First-principles data

the tetragonal MnHf₂B₂(1 0 1) surface [P4/mbm] (4.4-Å-thick slab) was studied in DFT-PBEsol, where its surface energy per unit area equals 3.18 J m-2.
tetragonal TiZr₃Hf₃N₇ [I4mm] was studied in MS-PBEl, where its density of electronic states g(E) within roughly 0.4 eV on either side of the Fermi level equals 0.335 states/eV per atom.
Within WC, a neutral Sc vacancy in Sc6O [P-31m] (28-atom cell) is found to have a density of electronic states g(E) within roughly 0.4 eV on either side of the Fermi level of 1.478 states/eV per atom.
Within HISS+SOC, the tetragonal Pt₂HfMgSr(1 0 0) surface [I4̄m2] (6.5-Å-thick slab) (remark: doubtful: it includes the strain energy of another functional's geometry) is found to have a surface energy per unit area of 1.21 J m-2.
stibnite Sb₂S₃ was studied in r²SCAN+rVV10, where its unit-cell edge length a equals 11.47 Å, its cell parameter along the b axis equals 3.842 Å and its c-axis length equals 11.20 Å. In the lab, Sb2S3 (Pnma) shows a = 11.314, b = 3.837, c = 11.234 Å (X-ray diffraction, on the paper's own axes).
Within DFT (LDA), cubic Co₃Fe₅ [Im3̄m] is found to have a density of electronic states g(E) within roughly 0.4 eV on either side of the Fermi level of 0.861 states/eV per atom, a spin polarization P close to the Fermi level of -36.43 %, a largest atomic spin magnetic moment of 2.601 μ_B, a MAE (positive for easy axis) of 0.000 meV atom⁻¹, a uniaxial magnetocrystalline anisotropy constant Ku (positive for easy axis) of 0.000 MJ/m³ and an orbital magnetic moment μL of the most magnetic species of 0.057 μ_B.
Within DFT (r2SCAN), a neutral Cu-on-Zr antisite in CaZrCu2 [P4/mmm] (32-atom cell, from the pure elements) is found to have a defect formation energy of 1.04 eV.
Within WC, Ta2GaC MAX phase [P63/mmc] is found to have a density of electronic states g(E) within roughly 0.4 eV on either side of the Fermi level of 0.342 states/eV per atom.
Within DFT-PBEsol, a neutral V vacancy (4-fold site) in ZnV2O4 [R3m] (28-atom cell, from the pure elements) is found to have a defect formation energy of 1.35 eV.
Within DFT (r2SCAN), Se substituting for O (site 1 of 3) in MnZn2O3 [Cc] (1 in 18) is found to have a ΔE_sub of 2.60 eV.
tetragonal ScBaP [P4/nmm] was studied in DFT-PBEsol (remark: without LO-TO splitting), where its maximum zone-center phonon frequency (no LO-TO splitting) equals 317 1/cm.
the monoclinic Ba₂GeO₂Te₂(1 1 0) surface [P2₁/m] (9.3-Å-thick slab) was studied in hybrid DFT (HSE06) (remark: doubtful: it includes the strain energy of another functional's geometry), where its surface energy per unit area equals 0.41 J m-2.
cubic WO₃ [Pm3̄m] was studied in PET-OMAD-S (machine-learned potential), where its bulk modulus B0 equals 234 GPa. When WO3 (P21/c) is measured, the bulk modulus is 27 GPa.
Within BLYP, tetragonal RhCr [P4/mmm] (remark: doubtful: it includes the strain energy of another functional's geometry) is found to have a heat of formation of 0.01 eV per atom.
The neutral Se vacancy (V_Se) in trigonal CrNaSe₂ [P3̄m1] (simulation box of 36 atoms) was studied in DFT (r2SCAN), where its M_tot per cell equals 29 μ_B and its largest atomic spin magnetic moment equals 3.457 μ_B.
rhombohedral IrNi₂MgO₆ [R3] was studied in r²SCAN+rVV10 (remark: doubtful), where its largest atomic spin magnetic moment equals 1.372 μ_B.
Ca2Ni6Cu3Ag [Imm2] was studied in DFT (r2SCAN), where its cell volume per atom equals 14.3 A^3/atom.
The (110) surface of Hg2SeTe [I-42d] (4.5 Å film) was studied in hybrid DFT (HSE06), where its electron affinity (EA) equals 3.73 eV.
Within DFT (r2SCAN), BeCd3O4 [Pmn21] is found to have a calculated largest energy gap near the Fermi level of 0.864 eV and a calculated highest occupied to lowest unoccupied eigenvalue gap of 0.864 eV.
Within hybrid DFT (HSE06), the rhombohedral Sr₄S₃(101̄1) surface [R3̄m] (3.6-Å-thick slab) is found to have a calculated energy gap of 0.00 eV.
The neutral Zn vacancy (V_Zn) (site 3 of 3) in monoclinic Zn₃CdMg₃O₇ [Cm] (simulation box of 28 atoms) was studied in HISS, where its calculated highest occupied to lowest unoccupied eigenvalue gap equals 1.797 eV, its M_tot per cell equals 2 μ_B and its largest atomic spin magnetic moment equals 0.806 μ_B.
The neutral Fe vacancy (V_Fe) (next to 8 Fe) in rhombohedral CoFe₆ [R3̄m] (Co-rich limit, 28-atom supercell) was studied in DFT (r2SCAN) (remark: doubtful: it includes the strain energy of another functional's geometry), where its defect formation energy equals 1.54 eV.
Within r²SCAN+SOC, the (11-20) surface of Sc4InBiN2 [P-6m2] (4.9 Å film) is found to have a density of electronic states g(E) within roughly 0.2 eV on either side of the Fermi level of 0.836 states/eV per atom.
Within DFT (r2SCAN), tetragonal Cu₈V [I4/mmm] (remark: not the ground state) is found to have a cell volume per atom of 11.9 A^3/atom.
Within hybrid DFT (HSE06), tetragonal Sn₄CoFe [I422] is found to have a density of electronic states g(E) within roughly 0.2 eV on either side of the Fermi level of 0.294 states/eV per atom, a spin polarization P close to the Fermi level of -1.95 % and a largest atomic spin magnetic moment of 2.656 μ_B.
monoclinic Al₄PtGdGe₂ [C2/m] was studied in HISS, where its calculated energy gap equals 0.00 eV.
Within HISS, the (100) surface of Zn6S5Te [C2] (17.4 Å film) is found to have a calculated direct band gap of 3.301 eV.
Within MS-B86bl, orthorhombic Zr₂PdCo₃Si₄ [C222] is found to have a cell volume per atom of 13.9 A^3/atom.
The (010) surface of CuHgInTe3 [Cm] (6.7 Å film) was studied in DFT (r2SCAN), where its IP equals 4.90 eV.
Within revTPSS, substitutional Na on the Pb site (Na_Pb) (site 1 of 3) in trigonal Pb₆Se₅Te [P3̄m1] (substitution level 1/18) (remark: doubtful: it includes the strain energy of another functional's geometry) is found to have a ΔE_sub of -0.60 eV.
Within MS-B86bl, a slab cut parallel to the (100) plane of CrNa₃O₄ (thickness: approx. 10 Å, indexing: ordered cell, substitution: S for outermost O) is found to have an electron affinity (EA) of 4.47 eV.
Substitutional Hf on the Sc site (Hf_Sc) in cubic Pt₂ScY [Fm3̄m] (substitution level 1/8) was studied in hybrid DFT (HSE06), where its density of electronic states g(E) within roughly 0.4 eV on either side of the Fermi level equals 0.457 states/eV per atom.